First-principles data

DFT-LDA gives a nanosheet of InS a valence band maximum below the vacuum level of 6.49 eV. revPBE predicts that a nanosheet of CrI3 has a valence band maximum below the vacuum level of 5.77 eV. GGA-PBE predicts that the (001) surface of monoclinic Ag2CO3 (15.0 Å slab) has a valence band maximum below the vacuum level of 6.10 eV. HSE06@PBE gives the (010) surface of B4N3P (No. 8) (6.8 Å slab) a valence band maximum below the vacuum level of 6.40 eV. GGA-PBE predicts that the (001) surface of wulfenite (PbMoO4) (12.0 Å slab) has a valence band maximum below the vacuum level of 6.80 eV. GGA-PBE predicts that the (11-20) surface of 2H-CuInO2 (No. 194) (6.7 Å slab) has a valence band maximum below the vacuum level of 4.75 eV. GGA-PBEsol gives the (100) surface of ZrO2 (No. 137) (5.4 Å slab) a valence band maximum below the vacuum level of 4.73 eV. DFT-LDA gives the (0001) surface of geikielite (MgTiO3) (No. 148) (13.9 Å slab) a valence band maximum below the vacuum level of 6.01 eV. DFT-LDA gives the (11-20) surface of In2PSb (R3m) (8.9 Å film) a valence band maximum below the vacuum level of 4.91 eV. HSE06@PBE predicts that the (110) surface of Li3PS2Se2 (Fmm2) (8.7 Å film) (remark: doubtful: the step to a band edge, which was taken from another method's bands, may not hold here) has a valence band maximum below the vacuum level of 6.59 eV. GGA-PBE gives the (11-20) surface of ZnSiN2 (No. 156) (9.1 Å slab) a valence band maximum below the vacuum level of 5.11 eV. r2SCAN+D3(BJ) gives a nanosheet of monoclinic InSe (layer count 4) a valence band maximum below the vacuum level of 5.66 eV. PBE+D3(BJ) predicts that the (11-20) surface of NaSbTe2 (No. 166) (10.9 Å slab) has a valence band maximum below the vacuum level of 4.51 eV. r2SCAN meta-GGA predicts that the (100) surface of ordered K0.4Na0.6Cl (No. 139) (4.2 Å slab) has a valence band maximum below the vacuum level of 6.55 eV. r2SCAN meta-GGA gives the (11-20) surface of GaAl3N3P (P3m1) (5.0 Å film) a valence band maximum below the vacuum level of 5.32 eV. GGA-PBEsol predicts that the (010) surface of GaAlSe3 (No. 9) (13.7 Å slab) has a valence band maximum below the vacuum level of 6.02 eV. revPBE gives the (10-10) surface of w-BN (P63mc) (4.4 Å film) a valence band maximum below the vacuum level of 5.76 eV. HSE06@PBE predicts that the (11-20) surface of ordered In0.5Ga0.5N (No. 156) (6.7 Å slab) has a valence band maximum below the vacuum level of 6.17 eV. GGA-PBEsol predicts that the (11-20) surface of ordered In0.4Al0.6As (No. 160) (8.3 Å slab) has a valence band maximum below the vacuum level of 5.23 eV. Experiment gives the (110) surface of CdTe (F-43m) an ionisation energy of 5.8 eV ((110) face). revPBE+D3(BJ) predicts that the (110) surface of zinc-blende CdTe (No. 216) (4.7 Å slab) has a valence band maximum below the vacuum level of 5.32 eV. HSE06 hybrid DFT predicts that a nanosheet of ordered Sb2Se1.5Te1.5 (No. 12) (layer count 2) has a valence band maximum below the vacuum level of 5.12 eV. Experimentally, the (110) surface of InAs (F-43m) has an ionisation energy of 5.31 eV (single crystal, (110) face, 2.5e+15 carriers per cm³, 300 K, photoelectric emission). r2SCAN meta-GGA predicts that the (110) surface of zinc-blende InAs (No. 216) (8.8 Å slab) has a valence band maximum below the vacuum level of 5.16 eV. DFT-LDA gives the (110) surface of Ta2O5 (No. 65) (11.0 Å slab) a valence band maximum below the vacuum level of 6.82 eV. GGA-PBEsol predicts that the (100) surface of MgAs2O6 (P42/mnm) (8.9 Å film) has a valence band maximum below the vacuum level of 8.20 eV. In the lab, CaF2 (Fm-3m) shows an ionisation energy of 11.96 eV (printed as work function, counted from valence band top). GGA-PBE predicts that the (001) surface of CaF2 (Pnma) (7.0 Å film) has a valence band maximum below the vacuum level of 8.05 eV. vdW-DF-cx predicts that the (010) surface of Ge2Sb2Te5 (No. 8) (6.0 Å slab) has a valence band maximum below the vacuum level of 4.42 eV. In the lab, GaN (P63mc) shows an ionisation energy of 7.5 eV (p-type; sum of electron affinity and band gap). HSE06@PBE gives the (10-10) surface of wurtzite GaN (No. 186) (8.4 Å slab) a valence band maximum below the vacuum level of 6.52 eV. GGA-PBE predicts that the (11-20) surface of CuInSSe (No. 156) (6.0 Å slab) has a valence band maximum below the vacuum level of 5.03 eV. HSE06 hybrid DFT predicts that a nanosheet of ZrTeSe (remark: doubtful: the step to a band edge, which was taken from another method's bands, may not hold here) has a valence band maximum below the vacuum level of 5.05 eV. rVV10 gives a nanosheet of TiPBr (No. 156) (1 monolayer) (remark: doubtful) a valence band maximum below the vacuum level of 5.70 eV. DFT-LDA gives the (010) surface of YScN2 (C2/m) (5.0 Å film) a valence band maximum below the vacuum level of 2.96 eV. PBE+D3 predicts that the (100) surface of ordered Mg0.2Hg0.8S (No. 119) (4.1 Å slab) has a valence band maximum below the vacuum level of 5.44 eV.